Computed values

Ni3Zn2Si (space group R-3m, #166); GGA-PBEsol (remark: without LO-TO splitting); highest zone-center phonon 517 cm⁻¹
ZnCs2F5 (space group P4/mmm, #123), +2% isotropic strain within the (001) plane; r²SCAN (remark: without LO-TO splitting); highest zone-center phonon 460 cm⁻¹
AuTa4 (space group Fmmm, #69), -1% isotropic strain within the (010) plane; PET-OMAD-S (machine-learned potential) (remark: without LO-TO splitting); highest zone-center phonon 165 cm⁻¹
ordered InAs0.6Sb0.4 (space group Imm2, #44); GGA-PBEsol (remark: without LO-TO splitting); highest zone-center phonon 216 cm⁻¹
Al9LaCa2 (space group R-3m, #166); PET-OMat-S (machine-learned potential) (remark: without LO-TO splitting); highest zone-center phonon 361 cm⁻¹
AlNi2Y2 (space group Immm, #71); GGA-PBEsol (remark: without LO-TO splitting); highest zone-center phonon 307 cm⁻¹
NiFeP (space group P-62m, #189), sheared by +1.8% between the [11-20] and [0001] axes; SevenNet-l3i5 (machine-learned potential) (remark: without LO-TO splitting); highest zone-center phonon 413 cm⁻¹
TaNi5 (space group Cmmm); HSE (remark: without LO-TO splitting); highest zone-center phonon 268 cm⁻¹
wurtzite indium(III) antimonide, -4.5% equibiaxial strain in (0001), other strain components zero; r²SCAN (remark: without LO-TO splitting); highest zone-center phonon 197 cm⁻¹; vs expt.: unstrained InSb (zincblende, F-43m): highest zone-centre phonon 179.6 cm⁻¹ (300 K, polarized micro-Raman)
WC-type ruthenium monoboride, +1% isotropic strain within the (10-10) plane; HSE (remark: without LO-TO splitting); highest zone-center phonon 529 cm⁻¹
ZrIrZnIn (space group F-43m), +1% uniaxial strain along [110]; PET-OMat-S (machine-learned potential) (remark: without LO-TO splitting); highest zone-center phonon 189 cm⁻¹
ordered In0.4Al0.6P (space group Imm2, #44); GFN1-xTB (tight binding) (remark: without LO-TO splitting); highest zone-center phonon 399 cm⁻¹
ordered Cs0.5KRb0.5AuP (space group Pm, #6), +2% isotropic strain within the (001) plane; PET-MAD-S 1.6 (machine-learned potential) (remark: without LO-TO splitting); highest zone-center phonon 294 cm⁻¹
hexagonal SnPt, +0.8% isotropic strain within the (11-20) plane; r²SCAN (remark: without LO-TO splitting); highest zone-center phonon 179 cm⁻¹
α-Ti (space group P63/mmc), -1.2% biaxial strain in the (10-10) plane; vdW-DF (remark: without LO-TO splitting); highest zone-center phonon 197 cm⁻¹
ordered Rb0.5K0.5SbS2 (space group C2, #5); MACE-MPA-0 (machine-learned potential) (remark: without LO-TO splitting); highest zone-center phonon 320 cm⁻¹
infinite-layer NiLaO2; PET-OMat-S (machine-learned potential) (remark: without LO-TO splitting); highest zone-center phonon 528 cm⁻¹
LaBaTe2 (space group R-3m, #166); vdW-DF-cx (remark: without LO-TO splitting); highest zone-center phonon 145 cm⁻¹
Ag2AlSn (space group P4/mmm); GGA-PBEsol (remark: without LO-TO splitting); highest zone-center phonon 206 cm⁻¹
BaRhCl6 (space group R-3m); r²SCAN (remark: without LO-TO splitting); highest zone-center phonon 341 cm⁻¹
InCdIr4Sr4Si2 (space group I4mm, #107); PET-OMat-S (machine-learned potential) (remark: without LO-TO splitting); highest zone-center phonon 368 cm⁻¹
ordered Ba2Si0.5Ge0.5O4 (space group Pmn21, #31), pressure: 4 GPa; rigid-ion Morse (force field) (remark: without LO-TO splitting); highest zone-center phonon 933 cm⁻¹
ordered CsYS1.5Te0.5 (space group P3m1, #156); r²SCAN (remark: without LO-TO splitting); highest zone-center phonon 286 cm⁻¹
InAgCa2Te4 (space group I-42m, #121); DFT-LDA (remark: without LO-TO splitting); highest zone-center phonon 213 cm⁻¹
AgTe2S (space group Cm, #8); GGA-PBEsol (remark: without LO-TO splitting); highest zone-center phonon 249 cm⁻¹
InGa3AsSb3 (space group Cm), at 3 GPa; PET-MAD-S 1.6 (machine-learned potential) (remark: without LO-TO splitting); highest zone-center phonon 187 cm⁻¹
Sr2Cd3O5 (space group Immm); r²SCAN (remark: without LO-TO splitting); highest zone-center phonon 599 cm⁻¹
VTl2F6 (space group Fm-3m, #225), -0.8% uniaxial strain parallel to [111]; r²SCAN (remark: doubtful: the cells may be in different spin or electronic states, so their differences needn't come from the stated change; without LO-TO splitting); highest zone-center phonon 594 cm⁻¹
NbTe2 (space group P63/mmc); r²SCAN+D3(BJ) (remark: without LO-TO splitting); highest zone-center phonon 262 cm⁻¹; vs expt.: NbTe2 (monoclinic distorted 1T, C2/m): highest zone-centre phonon 254.1 cm⁻¹ (Raman spectroscopy)
ZnBa2O3 (space group Immm, #71); r²SCAN (remark: without LO-TO splitting); highest zone-center phonon 424 cm⁻¹
Sc4As3S (space group Cmmm), +2% biaxial strain in the (001) plane, other dimensions held; PET-MAD-S 1.6 (machine-learned potential) (remark: without LO-TO splitting); highest zone-center phonon 246 cm⁻¹
Sr3Sc2O6 (space group I4/mmm); r²SCAN (remark: without LO-TO splitting); highest zone-center phonon 682 cm⁻¹